{"formula": "cubic copper(II) chromite", "xc": "MACE-MPA-0 (machine-learned potential)", "atomic volume [Å³/atom]": 11, "observed": "CuCr2O4 (I41/amd): volume 10.13 Å³/atom (295 K, diffraction)"}
{"formula": "TaVO5", "sg": "Pmm2", "xc": "r2SCAN meta-GGA", "atomic volume [Å³/atom]": 13, "observed": "TaVO5 (Pnma): volume 16.19 Å³/atom (diffraction)"}
{"formula": "SrMg2CdH8", "sg": "P-3m1", "xc": "PET-OMat-S (machine-learned potential)", "atomic volume [Å³/atom]": 12}
{"formula": "ScGa2AlO6", "sg": "Cm", "case": "at 5 GPa", "xc": "DFT (PBE)", "atomic volume [Å³/atom]": 10}